Calculated properties

DFT (PBEsol) gives a (0001)-oriented InCu₃O₂ surface (R3̄m, No. 166) (6.5 Å slab) a CBM depth below vacuum of 3.90 eV.

DFT (PBE) predicts that a (101̄0)-oriented hexagonal gallium nitride surface (11.2 Å slab) has a mean nearest-neighbour (NN) spacing of 1.911 Å, a slab thickness between the outermost nuclei of 9.250 Å and a separation of the closest pair of atoms of 1.829 Å.

rev-vdW-DF2 gives a Sb_Te center (next to 3 Mo) in ordered W₀.₅Mo₀.₅Te₂ (P6̄m2, No. 187) (1 in every 16 substituted) a unit-cell parameter a of 3.526 Å, a c lattice constant of 14.00 Å, a mean dopant-site bond length (CN = 3) of 2.780 Å and a change in cell volume per atom of -1.062 %.

hybrid DFT (HSE06) gives MgCdZnO₃ (Cm, No. 8) a calculated largest gap near E_F of 2.317 eV and a calculated energy gap between occupied and unoccupied states of 2.317 eV.

DFT (r2SCAN) predicts that a (112̄0)-oriented ordered InP₀.₅As₀.₅ surface (R3̄m, No. 166) (3.9 Å slab) has a WF of 4.68 eV.

DFT (r2SCAN) predicts that V substituting for Ti in Pb2ZrTiO6 (P4mm) (1 in 4) has a total spin magnetic moment of the cell of 1 μ_B and a largest local magnetic moment (spin contribution) of 0.698 μ_B.

DFT (PBEsol) gives a Va_W⁰ center in IrWO₅ (Amm2, No. 38) (28-atom supercell, referenced to the pure elements) (remark: doubtful: it includes the strain energy of another functional's geometry) a defect formation energy of 9.18 eV.

Measurements on bulk SiO2 (P42/mnm) find an optical gap of 8.75 eV (single crystal, 290 K, optical absorption threshold). HSE06@PBE predicts that a (010)-oriented silica surface (Cc, No. 9) (13.2 Å slab) has a calculated minimum direct energy gap of 3.526 eV.

Measurements on the (110) surface of ZnSe (F-43m) find an ionisation energy of 6.82 eV ((110) face). HSE06@PBE predicts that a (110)-oriented zinc-blende ZnSe surface (8.0 Å slab) has an ionization potential (IP) of 6.38 eV.

DFT (PBE) gives a (112̄0)-oriented Ga₂CS surface (R3m, No. 160) (3.5 Å slab) a specific surface energy of 0.75 J/m2.

MACE-MPA-0+D3(BJ) (machine-learned potential) gives Au substituting for Mg in orthorhombic MgSiN2 (Pna21) (1 in 8) a substitutional energy of 5.01 eV.

DFT (LDA) predicts that a (100)-oriented Ag₂PdSn surface (Pmmn, No. 59) (4.7 Å slab) (remark: doubtful: it includes the strain energy of another functional's geometry) has a specific surface energy of 1.18 J/m2.